Q: What does r2SCAN give for Sm3Ru2GaGe2 (Cmcm, orthorhombic)?
A: The E_f is -0.7 eV atom⁻¹.

Task: estimate the r2SCAN result for orthorhombic silicon disulfide.
Answer: E_f -0.8 eV atom⁻¹
In the lab, SiS2 (Ibam) shows a formation enthalpy of -250 kJ/mol (298 K, thermochemical tables).

Task: estimate the r2SCAN result for CdGeO3 ilmenite (R-3).
Answer: E_f -1.6 eV atom⁻¹

Q: What does HSEsol give for Ca2BiVO6 (Cmc21)?
A: The E_f is -2.6 eV atom⁻¹.

Q: What does HSEsol give for ordered Ba0.125Sr0.875ZnO2 (Pm, monoclinic)?
A: The E_f is -2.2 eV atom⁻¹.

Q: What does r2SCAN give for Y2Mg10CuSi (P4/nmm, tetragonal)?
A: The E_f is -0.1 eV atom⁻¹.

Task: estimate the r2SCAN result for BaAc4NiS4 (Pmmn).
Answer: E_f -1.9 eV atom⁻¹

Q: What does r2SCAN give for Cr3Si-type V3Ge?
A: The E_f is -0.4 eV atom⁻¹.
Experimentally, it has a formation enthalpy of -141.2 kJ/mol (cubic, 298 K).

Q: What does r2SCAN give for TaO(AsO4) (Pca2_1, orthorhombic)?
A: The E_f is -2.2 eV atom⁻¹.

Task: estimate the r2SCAN0 result for Lu5MgSc5SiO18 (Cm, monoclinic).
Answer: E_f -3.7 eV atom⁻¹

Q: What does r2SCAN give for RaHfSe3 (P6_3/mmc, hexagonal)?
A: The E_f is -1.9 eV atom⁻¹.

Q: What does r2SCAN give for BaV4C4 (P-42m, tetragonal)?
A: The E_f is -0.3 eV atom⁻¹.

Q: What does r2SCAN+U give for ceria (CeO2)?
A: The E_f is -3.8 eV atom⁻¹.
Experimentally, it has a formation enthalpy of -260.2 kcal/mol (fluorite, 298 K).

Q: What does r2SCAN give for Si2P3H (Cmc2_1, orthorhombic)?
A: The E_f is -0.1 eV atom⁻¹.

Task: estimate the HSE06 result for Cs4In5TaSe12 (I-42m, tetragonal).
Answer: E_f -1.0 eV atom⁻¹

Q: What does HSEsol give for GdHf6TaO16 (P1, triclinic)?
A: The E_f is -3.6 eV atom⁻¹.